Computed values

Y2Ir3NiAl4 [P-4m2], neutral Ni-on-Y antisite, 30-atom cell
functional: r²SCAN
average DOS within approximately ±0.4 eV of the Fermi level: 0.491 states/eV per atom

tetragonal manganese aluminium boride [P4/mbm, tetragonal]
functional: GGA-PBEsol
average DOS within approximately ±0.4 eV of the Fermi level: 0.541 states/eV per atom
spin polarization P close to the Fermi level: 31.89 %
maximum local spin moment: 0.479 Bohr magnetons
experiment: Mn2AlB2 (Cmmm): ordered moment = 0.71 μB (for Mn, 1.6 K, neutron powder diffraction)

Ta2NbW5 [Pmm2]
functional: LDA
average DOS within approximately ±0.4 eV of the Fermi level: 0.805 states/eV per atom

monoclinic In$_5$Sn$_2$Bi$_4$ [P2/m, monoclinic]
functional: GGA-PBEsol
average DOS within approximately ±0.4 eV of the Fermi level: 0.501 states/eV per atom

tetragonal Mo$_2$NiAl$_5$ [P4/mmm, tetragonal], neutral nickel on the aluminum site (Ni$_{\mathrm{Al}}$) (next to 8 Al and 4 Mo), 32-atom cell
functional: HSE06
average DOS within approximately ±0.4 eV of the Fermi level: 0.452 states/eV per atom

2H-tantalum disulphide
functional: r²SCAN
average DOS within approximately ±0.4 eV of the Fermi level: 0.612 states/eV per atom

monoclinic Pt$_2$Ag$_3$ [P2/m, monoclinic], neutral platinum vacancy (V$_{\mathrm{Pt}}$) (next to 10 Ag and 2 Pt), 40-atom cell
functional: r²SCAN
average DOS within approximately ±0.4 eV of the Fermi level: 0.439 states/eV per atom

tetragonal Ba$_2$Zn$_3$In$_4$Sn [P$\bar{4}$m2, tetragonal], strontium-for-barium substitution (Sr$_{\mathrm{Ba}}$), 25% Sr
functional: rev-vdW-DF2
remark: doubtful: the k-mesh, or the interpolation on it, may be too coarse
average DOS within approximately ±0.4 eV of the Fermi level: 0.356 states/eV per atom

Li3BaNb4O12 [Im-3]
functional: HSE06
average DOS within approximately ±0.4 eV of the Fermi level: 0.127 states/eV per atom

MgZrPdAg [F-43m], neutral Mg vacancy, 32-atom cell
functional: r²SCAN
average DOS within approximately ±0.4 eV of the Fermi level: 0.665 states/eV per atom

Nb3Mo3CoAl [R3]
functional: r²SCAN
average DOS within approximately ±0.4 eV of the Fermi level: 0.820 states/eV per atom
spin polarization P close to the Fermi level: 9.91 %
maximum local spin moment: 1.694 Bohr magnetons

Hf3Zr2CN4 [R3m], neutral Zr vacancy (site 1 of 2), 30-atom cell
functional: r²SCAN
average DOS within approximately ±0.4 eV of the Fermi level: 0.233 states/eV per atom